Simulation summary

Q: What does HSE06@PBE give for the (001) face of zabuyelite (Li2CO3) (8.7 Å thick film)?
A: The E_vac − E_CBM is 0.76 eV.

Q: What does DFT (PBEsol) give for the (010) face of orthorhombic In3PAsSb [Imm2] (8.9 Å thick film)?
A: The E_vac − E_CBM is 4.13 eV.

Task: estimate the HSE06@PBE result for a sheet of orthorhombic WMoSSe3 [Pmn2_1] (2 monolayers) (remark: doubtful).
Answer: E_vac − E_CBM 3.31 eV

Task: estimate the HSE06 hybrid DFT result for the (010) surface of Ga3AlN3P [Cm] (8.3 Å film).
Answer: E_vac − E_CBM 3.37 eV

Q: What does HSE06 hybrid DFT give for the (010) surface of Ge2Sb2Te5 [Cm] (6.0 Å film)?
A: The E_vac − E_CBM is 3.82 eV.

Q: What does PBEsol+D3(BJ) give for the (010) face of monoclinic SiO2 [Cc] (12.8 Å thick film)?
A: The E_vac − E_CBM is 4.12 eV.
In experiments on SiO2 (amorphous), the electron affinity is 0.9 eV (300 K, approximate).

Q: What does PBE+D3(BJ) give for the (110) face of NaCl-type CaTe (11.1 Å thick film)?
A: The E_vac − E_CBM is 2.98 eV.
As measured, CaTe (Fm-3m) has an electron affinity of 3.53 eV (temperature dependence of conductivity and thermionic emission).

Q: What does DFT (PBE) give for the (100) surface of Cd5S3Te2 [I-4m2] (8.8 Å film)?
A: The E_vac − E_CBM is 4.22 eV.

Q: What does DFT (PBEsol) give for the (11-20) face of rhombohedral InAlAsSb [R3m] (4.4 Å thick film)?
A: The E_vac − E_CBM is 3.77 eV.

Q: What does PBE0@PBE give for the (11-20) face of rhombohedral MgZnO2 [R-3m] (9.0 Å thick film)?
A: The E_vac − E_CBM is 3.06 eV.

Q: What does DFT (PBEsol) give for the (110) surface of zinc-blende GaSb [F-43m] (4.3 Å film)?
A: The E_vac − E_CBM is 3.93 eV.
In experiments on it, the electron affinity is 4.06 eV (single crystal, (110) face, photoelectric threshold minus gap).

Task: estimate the DFT-LDA result for the (010) surface of AgBiO2 [C2/m] (3.5 Å film).
Answer: E_vac − E_CBM 3.29 eV

Task: estimate the DFT-LDA result for a sheet of Bi2Br3I3 [Cm] (1 layer) (remark: doubtful).
Answer: E_vac − E_CBM 4.29 eV

Q: What does RPBE give for the (11-20) surface of InGaTe2 [R-3m] (4.2 Å film)?
A: The E_vac − E_CBM is 4.34 eV.

Q: What does DFT-LDA give for the (11-20) face of trigonal GeSi2 [P-3m1] (3.9-Å-thick slab passivated with hydrogen)?
A: The E_vac − E_CBM is 3.07 eV.

Q: What does HSE06@PBE give for the (11-20) face of rhombohedral GaAlO3 [R3c] (9.8 Å thick film)?
A: The E_vac − E_CBM is 4.40 eV.

Q: What does DFT (PBEsol) give for the (010) face of monoclinic Sr2ZnWO6 [P2_1/c] (11.2 Å thick film)?
A: The E_vac − E_CBM is 3.80 eV.

Q: What does HSE06@PBE give for a sheet of WMoS4 [C2/m] (2 layers)?
A: The E_vac − E_CBM is 3.77 eV.

Task: estimate the r2SCAN+D3(BJ) result for the (11-20) surface of GaAl3Sb4 [R3m] (10.9 Å film).
Answer: E_vac − E_CBM 4.27 eV

Q: What does DFT (PBEsol) give for the (10-10) face of hexagonal InAlO3 [P6_3/mmc] (8.5 Å thick film)?
A: The E_vac − E_CBM is 4.35 eV.

Q: What does r2SCAN meta-GGA give for the (001) face of monoclinic ZrTiO4 [P2/c] (7.6 Å thick film)?
A: The E_vac − E_CBM is 3.52 eV.

Q: What does PBE0@PBE give for the (001) surface of Mg3Zn2O5 [Immm] (15.0 Å film)?
A: The E_vac − E_CBM is 2.33 eV.

Task: estimate the DFT (PBE) result for the (010) surface of alpha-PbO2-type GeO2 [Pbcn] (10.8 Å film).
Answer: E_vac − E_CBM 6.44 eV

Q: What does r2SCAN meta-GGA give for the (100) face of orthorhombic ZrHf3O8 [Cmmm] (10.3 Å thick film)?
A: The E_vac − E_CBM is 4.15 eV.